DFT results

ordered PbTe0.5S0.5(11-20) surface (R-3m), t_film = 4.4 Å by PBEsol → valence band maximum below the vacuum level 4.84 eV
LuCuNI(11-20) surface (P3m1), t_film = 3.7 Å by HSEsol → valence band maximum below the vacuum level 5.00 eV
ScCdInO4(11-20) surface (R3m), t_film = 6.8 Å by LDA → valence band maximum below the vacuum level 5.92 eV
MgCd3S2Se2(010) surface (Cm), t_film = 4.2 Å by PBEsol → valence band maximum below the vacuum level 6.04 eV
SnSiO4 (Pmn21), (100) surface, 8.9 Å film by HSE06@PBE → valence band maximum below the vacuum level 7.77 eV
tetragonal silver indium diselenide(110) surface, t_film = 4.3 Å by LDA → valence band maximum below the vacuum level 5.93 eV
ordered AlP0.5Sb0.5(11-20) surface (R3m), t_film = 4.1 Å by PBEsol → valence band maximum below the vacuum level 5.57 eV
InGa2As3(100) surface (Imm2), t_film = 6.1 Å by r2SCAN+D3(BJ)-ATM → valence band maximum below the vacuum level 5.19 eV
α-Ga2O3 (R-3c), (0001) surface, 11.2 Å film by LDA → valence band maximum below the vacuum level 7.01 eV
Li2ClBr (P3m1), (11-20) surface, 12.0 Å film by PBEsol → valence band maximum below the vacuum level 7.19 eV
Ge2Sb4Se3Te5, neutral V_Te center (site 1 of 5) in a sheet, 28-atom simulation cell by LDA (remark: doubtful) → valence band maximum below the vacuum level 5.65 eV
Sr2ZrTiO6(100) surface (I4/m), t_film = 8.4 Å by PBE → valence band maximum below the vacuum level 6.00 eV
Mg3Zn2O5 (C2/m), (100) surface, 8.7 Å film by LDA → valence band maximum below the vacuum level 4.25 eV
α-cristobalite GeO2 (P41212), (001) surface, 14.4 Å film by r²SCAN → valence band maximum below the vacuum level 8.33 eV
GaAsP2Se6 (R3), ultrathin sheet, N = 2 layers by r2SCAN+rVV10 → valence band maximum below the vacuum level 5.25 eV
ScGaS3 (P3m1), sheet, 1 layer by PBE+D3(BJ) (remark: doubtful) → valence band maximum below the vacuum level 5.00 eV
SnPtS4, sheet by r2SCAN+rVV10 → valence band maximum below the vacuum level 6.42 eV
ordered Cd0.5Zn0.5Te(11-20) surface (R3m), t_film = 6.6 Å by PBE0@PBE → valence band maximum below the vacuum level 6.07 eV
In2AlSb3 (I-4m2), (100) surface, 6.8 Å film by rSCAN → valence band maximum below the vacuum level 4.92 eV
SnPbSSe, ultrathin sheet by r²SCAN → valence band maximum below the vacuum level 4.25 eV
CsMgCl3 (cesium magnesium trichloride), (11-20) surface slab, approximately 7 Å thick, indexed in the ordered unit cell, with H on the outermost Cl sites by PBE → valence band maximum below the vacuum level 5.35 eV
ordered HgS0.5Se0.5(10-10) surface (P6_3mc), t_film = 3.8 Å by HSE06 → valence band maximum below the vacuum level 5.92 eV
3R-WS2 (R3m), sheet, 5 layers by LDA (remark: doubtful) → valence band maximum below the vacuum level 5.05 eV [experiment: WS2 (R3m): ionisation energy = 5.74 eV (film, 1 layer)]
AlAs (aluminium arsenide), (110) slab, t_film = 6.0 Å by r2SCAN+D3(BJ) → valence band maximum below the vacuum level 5.61 eV [experiment: AlAs (F-43m): ionisation energy = 6 eV]